Simulation summary

GGA-PBEsol predicts that monoclinic Mg2HgZnSe3S (No. 8) has a volume of 24.9 Å³/atom. HSEsol predicts that CsKTl2Pb2 (P4mm) has a computed band gap of 0.00 eV. GGA-PBEsol predicts that triclinic CuMnO2 (No. 2) (+2% uniaxial strain along [100], other dimensions held) (remark: doubtful: two programs disagree under PBEsol) has an energy relative to the unstrained cell of 2.957 meV/atom. HSE06+D3 gives monoclinic C6H4N2O4 (No. 14) (at 3 GPa) a volume of 9.1 Å³/atom. Measurements on C6H4N2O4 (P21/c) at ambient pressure find a volume of 10.42 Å³/atom (diffraction).